Simulation summary

Ca2ZnN2 (I4/mmm)
functional: HSE06@PBE
calculated energy gap: 1.8 eV
experiment: band gap = 1.6 eV (crystalline Ca2ZnN2, powder)

TiTaC2 (P4/mmm)
functional: PET-OMAD-S (machine-learned potential)
G_Hill: 171.1 GPa
E_VRH: 423.9 GPa
elastic constant C11: 489.2 GPa
elastic constant C12: 217.1 GPa
elastic constant C13: 100.0 GPa
elastic constant C33: 623.7 GPa

CSi5 (I-4m2)
functional: PBE
remark: doubtful
electronic density of states near the Fermi level (within about 0.2 eV): 0.051 states/eV per atom

PtGe (P6_3/mmc), lattice fixed to that of PtSn
functional: PBEsol
electronic density of states near the Fermi level (within about 0.2 eV): 0.535 states/eV per atom
mean magnitude of the group velocity on the Fermi surface: 6.749 10⁵ m/s
unscreened plasma energy averaged over polarisation directions: 6.409 eV
ħω_p,ab: 6.782 eV
c-axis Drude plasma frequency: 5.589 eV
product of resistivity and electron mean free path, averaged over directions: 9.478 10⁻¹⁶ Ω m²

CsCl-type RhAl
functional: PBEsol
average volume per atom: 13 Å3/atom

B2 YMg (Pm-3m)
functional: PBEsol
elastic constant C44: 40.34 GPa
Poisson's ratio (Hill): 0.288
experiment: C44 = 39 GPa

rutile RuO2, -1% uniaxial deformation along [001]
functional: WC
electronic density of states near the Fermi level (within about 0.2 eV): 0.584 states/eV per atom
ΔE vs. the undeformed cell: 1.389 meV/atom
applied uniaxial stress (σ > 0 for tension): -4.005 GPa

CaRu2P2 (I4/mmm), lattice fixed to that of LaRu2P2
functional: PBE
electronic density of states near the Fermi level (within about 0.2 eV): 0.358 states/eV per atom

Mg2Pb (Fm-3m)
functional: PBEsol
remark: without LO-TO splitting
highest Γ-point phonon frequency: 204 cm^-1

otavite (CdCO3) (R-3c), +0.75% uniaxial strain along [0001]
functional: PBEsol
average volume per atom: 12 Å3/atom
experiment: unstrained CdCO3 (R-3c): volume = 11.39 Å³/atom (diffraction)

AlBP2 (P-4m2), pressurized to 10 GPa
functional: PBEsol
lowest zone-centre optic mode frequency (negative when imaginary): 151.7 cm^-1
orientation-averaged phonon thermal conductivity at 300 K: 97.12 W/(m K)
lattice thermal conductivity κ_⊥ (normal to c) at 300 K: 107.9 W/(m K)
κ_L along the c axis at 300 K: 75.59 W/(m K)
isotropic average of the lattice thermal conductivity tensor at 300 K in the absence of isotopic disorder: 98.31 W/(m K)

AgAl (P3m1), lattice fixed to that of AgIn
functional: r2SCAN
remark: doubtful
electronic density of states near the Fermi level (within about 0.2 eV): 0.310 states/eV per atom
mean magnitude of the group velocity on the Fermi surface: 8.030 10⁵ m/s